Computed values

When Co2TaAl3 (Cmmm, #65) is calculated with PET-OMat-S (machine-learned potential) (remark: without LO-TO splitting), the maximum zone-center phonon frequency (no LO-TO splitting) is 385 cm^-1.
When W5MoSi2 (P-4m2) (on the lattice of V5MoSi2) is calculated with DFT (r2SCAN), the DOS near EF (about ±0.2 eV) is 0.358 states/eV per atom.
When BaNi2P2 (I4/mmm, #139) (under 3 GPa) is calculated with optPBE-vdW, the softest optical mode frequency at q = 0 (negative if unstable) is 102.0 cm^-1.
We ran DFT-PBEsol on ZrTaVSi6 (P2, #3) and found that its softest optical mode frequency at q = 0 (negative if unstable) is 113.9 cm^-1, its electron-phonon coupling strength λ is 0.227 and its mean free path le of conduction electrons at 300 K is 14.23 nm.
We ran DFT (r2SCAN) on CsMgAgS2 (Cmme, #67) ((010) in-plane biaxial strain of +1.5%) and found that its computed band gap is 2.88 eV.
When CaMgIn (I4/mmm, #139) is calculated with DFT-PBEsol, the ρλ along the c-axis is 22.00 10⁻¹⁶ Ω m².
When IrAl2 (Fm-3m, #225) is calculated with revTPSS, the mean atomic volume is 16.7 Å3/atom.
We ran DFT (r2SCAN) on magnesium orthovanadate (Cmce, #64) ((001) in-plane biaxial strain of -0.5%) and found that its static dielectric constant ε0 is 8.8. Measurements on unstrained Mg3V2O8 (Cmce) find a static permittivity of 7.9 (ceramic, microwave frequency, sintered at 950 C).
We ran DFT-PBEsol on Ti4Mo3Cu (Pmmm, #47) and found that its Debye temperature ΘD from the average sound velocity is 348.5 K.
We ran DFT-PBEsol on BaMgBiF (P4/nmm, #129) and found that its softest optical mode frequency at q = 0 (negative if unstable) is 58.55 cm^-1.
We ran GAM on chalcopyrite AgInSe2 (I-42d) (-3% uniaxial strain along [110]) and found that its mean atomic volume is 30.6 Å3/atom. In the lab, unstrained AgInSe2 (I-42d) shows a volume of 27.27 Å³/atom (diffraction).
We ran DD-r2SCANH on bismuth oxyselenide (I4/mmm, #139) (under 10 GPa) and found that its computed smallest direct gap is 2.268 eV.